Simulation summary

Q: What does r2SCAN give for MnGaGe (manganese gallium germanide) (Immm, No. 71)?
A: The formation enthalpy is 0.05 eV/atom.

Q: What does RPBE give for the (221) face of Ni5Zn2Sb (nickel zinc antimonide) (Cmmm, No. 65) (slab: large)?
A: The energy of hydrogen adsorption with the revised Perdew–Burke–Ernzerhof (RPBE) functional is -0.696 eV.

Task: estimate the HSE06, as a correction to r2SCAN+rVV10 result for the (211) surface of Ca4TiSn3Si4O20 (P-1).
Answer: ionisation energy calculated with HSE06 8.22 eV and HSE06 electron affinity of the most stable surface 3.04 eV

Q: What does r2SCAN give for beta-mercury tetraborate(010) surface?
A: The specific surface energy is 0.89 J/m2.

Q: What does r2SCAN give for K2In2B2P4O16(OH)2 (P-1)?
A: The r2SCAN-calculated ε_inf is 2.58.

Task: estimate the r2SCAN+rVV10 result for the Au-Ti-Al compound Au2TiAl (Fm-3m, No. 225).
Answer: bulk modulus 162 GPa

Task: estimate the a search for hops corrected in HSE06 (with a learned potential, which alone relaxed some or all structures) result for Sr2PdTiO6 (strontium palladium titanium oxide) (R-3, No. 148) (ion: O, by: vacancy, directions: 1) (remark: here with no correction for the supercell's size).
Answer: O vacancy migration barrier along the lowest-energy path (HSE06) 0.92 eV

Q: What does r2SCAN give for the (100) face of U2V2O11 (uranyl divanadate) (P2_1/c, No. 14)?
A: The specific surface energy is 0.30 J/m2.

Q: What does r2SCAN give for SrZrSe3 (strontium zirconium selenide) (Pnma, No. 62)?
A: The r2SCAN-calculated ε_inf is 8.13.

Task: estimate the r2SCAN result for Zr2CTe (P6_3/mmc, No. 194).
Answer: equilibrium crystal shape (ECS) elongation 1, flatness of the minimum-surface-energy crystal shape 1.233, surface area fraction of the dominant form on the equilibrium crystal shape 35 %, surface energy weighted by Wulff facet area fractions 1.28 J/m2, formation energy E_f of 5 nm NPs -0.864 eV/atom and ECS sphericity 0.94

Q: What does derived from HSE06, and from the study of self-trapping (r2SCAN, with the carrier's self-interaction removed), with any spin-orbit correction give for Ca2V2O7 (P-1)?
A: The computed electron polaron level relative to the valence band maximum, with any spin-orbit correction to E_g is 2.76 eV.

Task: estimate the r2SCAN result for the (001) surface of Sc3Ni2 (P-1) (no spin).
Answer: E_vac − E_F 3.43 eV

Q: What does r2SCAN give for TaBeB (tantalum beryllium boride) (P-6m2, No. 187)?
A: The shear modulus G is 239 GPa and the elastic modulus is 546 GPa.

Q: What does r2SCAN+rVV10, averaged at 300 K give for AgAlTe2 (I-42d)?
A: The mean hole effective mass m_h* is 0.57 m₀.

Q: What does r2SCAN give for Mg4Rh7As6 (magnesium rhodium arsenide) (Im-3m, No. 229)?
A: The atomic volume is 15.5 Å3/atom.
When it is measured, the volume is 15.43 Å³/atom (diffraction).

Task: estimate the r2SCAN+rVV10 result for CaC2-type yttrium dicarbide.
Answer: density 4.53 g/cm³, energy above the convex hull of competing phases 49 meV per atom, cohesion energy 6.97 eV/atom and electronic density of states at the Fermi level N(E_F) 0.24 per eV per atom
Measurements on it find a density of 4.528 g/cm³ (CaC2 type) and a cohesive energy of 6.81 eV per atom (tetragonal, atomization energy from thermochemical data at 298 K).

Q: What does r2SCANh give for In2GeSe (I-42d, No. 122)?
A: The formation enthalpy is -0.36 eV/atom.

Task: estimate the r2SCAN for the defects, against the other code's G0W0 band edges result for TiSn9O20 (titanium tin oxide) (C2/m, No. 12).
Answer: p-type Fermi-level pinning energy relative to the G₀W₀ valence band maximum 1.26 eV and n-type pinning energy below the G0W0 conduction band minimum -1.60 eV

Task: estimate the r2SCAN result for Ti (P6/mmm).
Answer: formation enthalpy 0.00 eV/atom

Task: estimate the HSE06 result for Sr8AgCu15O16 (strontium silver copper oxide) (C2/m, No. 12).
Answer: net spin moment 0.00 Bohr magnetons per atom

Q: What does r2SCAN give for Ho3Ge4Si (P-62c, No. 190)?
A: The density is 8.13 g/cm³, the energy above the convex hull of competing phases is -8 meV per atom and the electronic density of states at the Fermi level N(E_F) is 0.28 per eV per atom.

Q: What does the study of a defect (r2SCAN+rVV10, against HSE06's band edges) give for the point defect V_N in ZnHfN2 (zinc hafnium nitride) (P3m1, No. 156)?
A: The E_f(defect) at E_F = (E_V + E_C)/2 for the most favorable chemical potentials is 2.07 eV.

Task: estimate the r2SCAN+rVV10 result for In32SiP31(211) surface (P-43m, No. 215).
Answer: specific surface energy 1.02 J/m2

Task: estimate the r2SCAN+rVV10 result for Sn3Se (Pmm2).
Answer: computed bandgap energy 0.00 eV

Task: estimate the r2SCAN result for the (111) face of YRhO3 (yttrium rhodium oxide) (Pnma, No. 62) (remark: may be polar).
Answer: specific surface energy 2.01 J/m2

Q: What does r2SCAN give for the Zr-Ga compound ZrGa2 (Cmmm, No. 65)?
A: The density is 7.20 g/cm³, the energy above the convex hull of competing phases is 26 meV per atom, the cohesion energy is 4.40 eV/atom and the electronic density of states at the Fermi level N(E_F) is 0.31 per eV per atom.

Task: estimate the r2SCAN result for the point defect Se_i in Co-Ga-Sn compound CoGaSn (F-43m, No. 216) (remark: with one Ga atom pushed out of its site, with the framework broken).
Answer: single-atom selenium binding energy in the host -1.49 eV

Task: estimate the HSE06 result for Sr3PdSb2 (strontium palladium antimonide) (Pnma, No. 62).
Answer: computed bandgap energy 0.63 eV

Task: estimate the r2SCAN result for the Sc-Ti compound ScTi (Pbcm, No. 57).
Answer: atomic volume 21.5 Å3/atom

Task: estimate the HSE06 result for Pb7Ni8NbI8O48 (P1, No. 1).
Answer: atomic volume 13.3 Å3/atom

Task: estimate the r2SCAN result for CuAl2-type dichromium boride(001) surface (spin polarisation off).
Answer: specific surface energy 3.85 J/m2

Q: What does r2SCAN+U give for orthorhombic aluminum molybdate?
A: The formation enthalpy is -2.37 eV/atom.